{"compound": "CaBeO2", "space_group": "P3121", "method": "HSE06 hybrid DFT", "theoretical band gap Eg [eV]": 6.93}
{"compound": "monoclinic Ba2SiSe4", "space_group": "P21/m", "method": "HSE06 hybrid DFT", "theoretical band gap Eg [eV]": 3.26}
{"compound": "ReMn2Ir3", "space_group": "P4/mmm", "method": "r2SCAN meta-GGA", "theoretical band gap Eg [eV]": 0.00}
{"compound": "cubic Hg4OF6", "space_group": "P-43m", "method": "r2SCAN meta-GGA", "theoretical band gap Eg [eV]": 0.00}
{"compound": "tetragonal TaLi3O4", "space_group": "I4/mmm", "method": "r2SCAN+rVV10", "theoretical band gap Eg [eV]": 2.06, "lab value": "TaLi3O4 (alloy, Fm-3m): band gap = 4.65 eV"}
{"compound": "monoclinic Co2LiO4", "space_group": "P2/m", "method": "r2SCAN+U", "theoretical band gap Eg [eV]": 1.43}
{"compound": "B2 RhMg", "method": "DFT (PBE)", "theoretical band gap Eg [eV]": 0.00}
{"compound": "BaCO3", "space_group": "R3m", "method": "DD-r2SCANH with spin-orbit coupling", "theoretical band gap Eg [eV]": 8.56}